First-principles data

Within DFT-LDA, CCl3F3Ge (C2/m) is found to have a theoretical minimum direct energy gap of 3.983 eV.

Within GGA-PBEsol, A-type Ce2O3 ((11-20)-plane biaxial strain: -3%) is found to have a spin polarization around the Fermi energy of 92.50 %, a largest single-site spin moment (m_max) of 0.886 Bohr magnetons, a strain-induced change in total energy of 16.76 meV/atom and an avg. in-plane stress (+ = tension) of -5.944 GPa.

In the lab, VB2 (P6/mmm) shows a band gap of 0 eV (a metal, no gap). AlB2-type VB2 (P6/mmm) was studied in r²SCAN+SOC, where its theoretical band gap equals 0.00 eV.

OsNi12Ga3 (P4/mmm) was studied in r²SCAN, where its cell volume per atom equals 11.1 Å^3/atom.

Within GGA-PBEsol, Pb3Mg2Se5 (R-3m) ((11-20)-plane biaxial strain: -1%) is found to have a cell volume per atom of 24.8 Å^3/atom.

AgSb2Te4 (R-3m) was studied in SCAN+rVV10, where its cell volume per atom equals 29.1 Å^3/atom.

As measured, Ba2MgWO6 (Fm-3m) has a volume of 13.32 Å³/atom (diffraction). double perovskite Ba2MgWO6 was studied in GGA-PBEsol, where its cell volume per atom equals 13.1 Å^3/atom.

Within WC, Cu2InBSe4 (Aem2) (remark: doubtful: it includes the strain energy of another functional's geometry) is found to have a formation enthalpy of -0.22 eV per atom.

WAlSe4 (Cmmm) was studied in BEEF-vdW, where its formation enthalpy equals -0.25 eV per atom.

Within HSE, InPS2Se2 (P1) is found to have a lowest zone-centre optic mode frequency (negative when imaginary) of 59.48 cm^-1.

Rb4AuH3 (Fmmm) was studied in SevenNet-0 (machine-learned potential), where its VRH shear modulus G equals 5.31 GPa, its VRH Young's modulus equals 13.42 GPa, its VRH Poisson's ratio equals 0.264, its longitudinal sound velocity vl (polycrystalline) equals 2.234 km s⁻¹, its vt (polycrystal) equals 1.265 km s⁻¹ and its Debye temperature derived from elastic moduli equals 129.4 K.

Within PET-OMat-S (machine-learned potential), AuPd5Sn6 (P-3m1) is found to have a bulk modulus B0 of 94 GPa.

Within GGA-PBEsol, ScHfAu4Si2 (Amm2) (same cell size and shape as ScHfPt4Si2) is found to have a bulk modulus B0 of 231 GPa.

TaCoNi (Cmcm) was studied in DFT-LDA, where its density of states within about 0.2 eV of the Fermi energy equals 0.745 states/eV per atom.

RbVBr6 (F-43m) was studied in r²SCAN, where its cell volume per atom equals 35.0 Å^3/atom.

Within GGA-PBEsol, Li7Cu (Cmmm) is found to have a theoretical density of 1.325 g cm⁻³, an avg. NN distance rNN of 2.715 Å, a cell length a of 7.704 Å, a unit-cell parameter b of 12.55 Å, a cell parameter along the c axis of 2.906 Å and a mean Li-site bond distance (CN = 12) of 2.953 Å.